With r2SCAN, quasi-harmonic to first order, we obtain for HfTi4As3 [Pnma, No. 62] a r²SCAN linear thermal expansion coefficient αc at room temperature of 6.7 ppm/°C.

With r2SCAN+rVV10, we obtain for TiRuTeO7 [P212121, No. 19] a calculated band-gap energy of 0.76 eV.

With HSEsol, we obtain for Rb2PaCl6 [Fm-3m, No. 225] a calculated band-gap energy of 3.27 eV.

Calculations on Cr6WO12 [R-3, No. 148] with DFT-r2SCAN yield a mass per unit volume of 5.32 g cm⁻³ and a crystal binding energy relative to isolated atoms of 5.51 eV atom⁻¹.

Calculations on the (1 1 0) face of zincblende boron phosphide [F-43m, No. 216] with DFT-r2SCAN yield an E_surf of 2.10 J m-2.

With r2SCAN+rVV10, we obtain for Ga2TeSe2 [I41md, No. 109] a volume per atom of 28.3 Å3/atom. When it is measured, the volume is 28.26 Å³/atom (diffraction).

With DFT-r2SCAN, we obtain for the (1 0 1) face of WGe2 (tungsten digermanide) [I4/mmm, No. 139] an E_surf of 1.52 J m-2.

Calculations on Ca2Fe2O5 (dicalcium ferrite) [Pnma, No. 62] with r2SCAN+U yield an enthalpy of formation of -2.45 eV atom⁻¹. When it is measured, the formation enthalpy is -2133.8 kJ/mol (298 K).

Calculations on Y3WN5 [P4/nmm] with DFT-r2SCAN yield a volume per atom of 15.4 Å3/atom.

With DFT-r2SCAN, we obtain for YZr2Se [P4/nmm] (no spin) a shear modulus of 44.4 GPa and an E of 113 GPa.

Calculations on Mn2Pd3S6 [Im-3m] with DFT-r2SCAN yield a magnetic moment per atom of 0.73 μB per atom.

With DFT-r2SCAN, we obtain for GeN [P3m1, No. 156] a volume per atom of 14.6 Å3/atom.